First-principles data

Al2B3N5 (space group Imm2), at 9 GPa by rSCAN → computed smallest direct gap 3.838 eV
SrSe (strontium selenide) (space group P63/mmc) by vdW-DF-cx → computed smallest direct gap 2.529 eV; vs measured: SrSe (Fm-3m): smallest direct gap = 4.47 eV (single crystal, optical spectra)
Sn4GeS4Se6 (space group P3m1) by GW (G₀W₀@r2SCAN) → computed smallest direct gap 1.244 eV
Cu2ZnGeS3Te (space group Cm) by HISS+SOC → computed smallest direct gap 1.736 eV, hole mass (harmonic mean over directions) 0.424 m_e, shear modulus (Hill average) 34.42 GPa, Young's modulus (Hill average) 89.05 GPa, Poisson's ratio (Hill average) 0.293, longitudinal speed of sound in a polycrystal 4.883 km/s
Cu2HgGeSTe2Se (space group Cm) by HSE (remark: doubtful) → computed smallest direct gap 0.509 eV
Ba2SiGeO6 (space group P21) by PBE0 → computed smallest direct gap 6.659 eV
Pb2OSe (space group I-42d) by LDA (remark: doubtful: the gap is so narrow that the bands may be crossed or inverted) → computed smallest direct gap 0.019 eV
ScNiAs (space group F-43m), at the lattice parameters of ScPdAs by M06-HF → computed smallest direct gap 5.091 eV, largest spin moment on one atom 0.000 μB
CaFe2S4 (space group I4/m) by HSE03 → computed smallest direct gap 2.565 eV, hole mass (harmonic mean over directions) 1.161 m_e, shear modulus (Hill average) 14.40 GPa, Young's modulus (Hill average) 33.87 GPa, largest spin moment on one atom 3.747 μB, Poisson's ratio (Hill average) 0.176
Ba3HfZr2O9 (space group P-3m1), sheared by +3.38% between the [0001] and [11-20] axes by GGA-PBEsol → computed smallest direct gap 3.291 eV
Ga2Al2PBi3 (space group P3m1) by PBE0 (remark: doubtful: the k-mesh, or the interpolation on it, may be too coarse) → computed smallest direct gap 0.532 eV
CuCd2GaTe4 (space group I-42m) by B3LYP → computed smallest direct gap 1.333 eV
SrZnO2 (space group R-3m), +1% biaxial strain in the (10-10) plane by DD-RSH-CAM+SOC → computed smallest direct gap 6.105 eV; vs measured: SrZnO2 (Pnma): band gap = 3.95 eV (nanostructure, optical absorption edge)
rutile tin dioxide (space group P42/mnm), -1% biaxial strain parallel to (110) by GGA-PBEsol → computed smallest direct gap 1.072 eV; vs measured: unstrained SnO2 (P42/mnm): band gap = 3.6 eV (300 K, optical)
Ga5P3As2 (space group Imm2) by HSE → computed smallest direct gap 2.124 eV; vs measured: GaP0.6As0.4 (alloy, F-43m): smallest direct gap = 2.16 eV (polycrystal, 1e+17 carriers per cm³, 300 K, electroreflectance)
Fr2Tl2I3Br (space group Pm), +2% [001] uniaxial strain by r2SCAN+SOC → computed smallest direct gap 3.085 eV